DFT results

Formula; Symmetry; System; Method; Volume per atom [A^3/atom]; experimental value
Na6O2ClI; P4/mmm; -; PBE; 20.0; -
NbTa3Si4C8; I-4m2; -; PBEsol; 12.2; -
Al2CS; R3m; [1-100] axis strained uniaxially by -1%; PBE; 15.7; -
NaKF2; R-3m; -; r²SCAN; 15.2; -
Co2IrAl; Immm; -; PET-OMat-S (machine-learned potential); 12.6; -
In4As3P; P-43m; -; PBEsol; 27.4; -
NbAlO4; Cmmm; [001] axis strained uniaxially by +2%; PBE; 10.6; -
CsCuCl2; Cmcm; -; PET-OMAD-S (machine-learned potential); 25.6; -
SbI3Cl8; P-1; -0.5% uniaxial strain along [100]; MACE-MPA-0+D3(BJ) (machine-learned potential); 32.9; unstrained SbI3Cl8 (P-1): volume 31.29 Å³/atom (diffraction)
AlFeO3; R32; under 2 GPa pressure; PBEsol; 9.1; AlFeO3 (Pna21) at ambient pressure: volume 9.85 Å³/atom (298 K, diffraction)
SnAuZnLi; F-43m; -; optB86b-vdW; 17.7; -
Al3P2As; P3m1; biaxially strained by -1.2% in the (0001) plane; PET-OMAD-S (machine-learned potential); 20.9; -
TiCa2GeN4; I-4; -; PBE; 14.3; -
CdHgSe2; P-4m2; -; PBE; 30.2; -
HgFe3Cs4F12; R-3m; -; PBE+U; 20.2; -
InGa2AlSb4; Cm; at 4.5 GPa; PBEsol; 27.9; -
AuNi; R-3m; biaxially strained by -1% in the (0001) plane; EAM (force field); 14.1; -
L10 PdFe; P4/mmm; -; PBEsol; 13.2; -
TiAu2CO; Amm2; -; PBEsol; 15.0; -
Tl6AgAu; R-3m; -; PBE; 28.1; -
Ge3C; P3m1; biaxially strained by +2.4% in the (10-10) plane; GFN1-xTB (tight binding); 18.9; -
Al2NiTa; I4/mmm; -; PET-OMat-S (machine-learned potential); 14.9; -
ScGe2SbTe5; P3m1; -; LDA; 27.6; -
NbSi7C8; P3m1; -; GFN1-xTB (tight binding); 11.6; -